Computed values

ordered Sn₀.₃₇₅Ge₀.₆₂₅ (P3m1), +1% biaxial strain in the (0001) plane | DFT-PBE | average volume per atom: 29.2 Å³/atom
ordered Mg₀.₂Zn₀.₈O (I-4) | RPBE | theoretical direct gap E_g,dir: 1.294 eV [lab value: Mg0.2Zn0.8O (alloy, Fm-3m): smallest direct gap = 4.73 eV (film, abstract says band gap)]
columbite titania, +1.5% biaxial strain in the (010) plane | GFN1-xTB (tight binding) | average volume per atom: 9.3 Å³/atom [lab value: unstrained TiO2 (P42/mnm): volume = 10.38 Å³/atom (diffraction)]
GeSb2S4, sheet | rev-vdW-DF2 (remark: doubtful) | ionisation energy: 5.24 eV
wurtzite gallium(III) phosphide, +0.5% uniaxial strain along [1-100] | DFT-PBEsol | harmonic mean of the directional hole effective masses: 0.271 m0 | E(ε) − E(0): 0.174 meV atom⁻¹ | stress along the uniaxial loading direction (positive for tension): 0.705 GPa [lab value: unstrained GaP (sphalerite, F-43m): hole mass = 0.67 m_e]
ordered YSc₂.₅Ga₀.₅N₄ (C222) | SCAN | average volume per atom: 12.1 Å³/atom
BiIn₂GaO₆ (R3) | PBE0 | theoretical direct gap E_g,dir: 4.242 eV
ordered Ba₀.₅Ca₀.₅HfO₃ (P4/mmm) | DFT-PBEsol | average volume per atom: 13.8 Å³/atom
InGa3Al2N6 (Pm), +2% uniaxial strain along [010] | LAK | theoretical bandgap energy: 2.31 eV
In₅Sb₄Bi (Imm2), -1.5% biaxial strain in the (001) plane | DFT-PBEsol | cell parameter a: 4.588 Å | unit cell dimension b: 22.85 Å | c-axis length: 6.645 Å | ρ_calc: 6.056 g/cm^3 | mean distance to the closest neighbouring atom: 2.819 Å | shortest In–X distance (X in the first shell): 2.812 Å
ordered Si₀.₅Ge₀.₅ (Amm2), +2.4% biaxial strain in the (100) plane | Tersoff (force field) (remark: without LO-TO splitting) | highest optical phonon frequency at Γ: 466 1/cm [lab value: Si0.5Ge0.5 (diamond-type random alloy, Fd-3m): highest zone-centre phonon = 490 cm⁻¹ (film, 300 K, Raman scattering)]
L12 trinickel silicide | PET-OMat-S (machine-learned potential) (remark: without LO-TO splitting) | highest optical phonon frequency at Γ: 319 1/cm
HfSSe (C2/m) | DFT-HSE06 | theoretical bandgap energy: 1.09 eV
InScPI (P4mm), at 1.5 GPa | DFT-r2SCAN | theoretical bandgap energy: 0.00 eV
PtNiGeSi (Pm), +2% biaxial strain in the (010) plane | DFT-r2SCAN | theoretical bandgap energy: 0.00 eV
WReS2Se2 (P-6m2) | PBE+D3(BJ) | average volume per atom: 18.8 Å³/atom